r2SCAN+rVV10 gives BiSeO$_{2}$ (Pc) a density of 7.33 g/cm^3, an energy above the lowest-energy combination of other phases of 20 meV per atom and a crystal binding energy relative to isolated atoms of 3.79 eV/atom.
r2SCAN meta-GGA predicts that Ru$_{4}$Co$_{3}$KO$_{12}$ (P-1) has an average volume per atom of 12.4 Å³/atom.
r2SCAN meta-GGA predicts that Sc$_{2}$O$_{3}$ (R-3c) has a density of 3.92 g/cm^3, an energy above the lowest-energy combination of other phases of 37 meV per atom and a crystal binding energy relative to isolated atoms of 7.14 eV/atom. As measured, Sc2O3 (Ia-3) has a cohesive energy of 7.03 eV per atom (with the zero-point motion left in, extrapolated to 0 K, from enthalpies of formation and atomisation). As measured, Sc2O3 (cubic, Ia-3) has a density of 3.91 g/cm³ (single crystal).
r2SCAN meta-GGA predicts that In3C2F (P3) has an average volume per atom of 19.1 Å³/atom.
r2SCAN+rVV10 predicts that FeIn2Se3S (P63/mmc) has a calculated E$_{g}$ of 0.00 eV.
r2SCAN+U gives pyrochlore In$_{2}$Mn$_{2}$O$_{7}$ a maximum local moment m$_{max}$ of 2.68 Bohr magnetons, a magnetization of 0.61 T and an energy by which FM order is favored over the best competing order of 13 meV per magnetic atom.
r2SCAN meta-GGA predicts that Zn$_{3}$GdO$_{4}$ (P-1) has a magnetization M of 0.00 μB per atom.
r2SCAN meta-GGA gives Pd$_{6}$MnLa (Fm-3m) a density of 10.32 g/cm^3, an energy above the lowest-energy combination of other phases of 33 meV per atom, a crystal binding energy relative to isolated atoms of 4.53 eV/atom and a total density of states (TDOS) at E$_{F}$ of 0.39 per eV per atom.
r2SCAN meta-GGA predicts that Cr$_{3}$TiEuAs$_{5}$ (P4/nmm) has an average volume per atom of 18.7 Å³/atom.
r2SCAN meta-GGA predicts that OsCd$_{3}$O$_{6}$ (Ia-3) has an E$_{form}$ of -1.16 eV/atom.
r2SCAN meta-GGA gives TaSrSO$_{7}$ (Aea2) an average volume per atom of 13.9 Å³/atom.
r2SCAN meta-GGA predicts that Al$_{2}$MnLi (P4/mmm) has an energy by which FM order is favored over the best competing order of -50 meV per magnetic atom.
r2SCAN+rVV10 predicts that Cr$_{2}$NiSe$_{4}$ (C2/m) has a magnetization M of 0.00 μB per atom.
r2SCAN meta-GGA predicts that VZr$_{2}$Si (P-42$_{1}$m) has an average volume per atom of 18.2 Å³/atom.
r2SCAN+rVV10 predicts that a (2 1 1) slab of ordered Hg$_{0.2}$Cd$_{0.8}$S (I-4) (remark: may be polar) has a surface energy γ of 0.67 J/m^2.
r2SCAN meta-GGA gives a (1 1 0) slab of FeLiSiO$_{4}$ (C222$_{1}$) a valence band maximum below the vacuum level of 5.94 eV.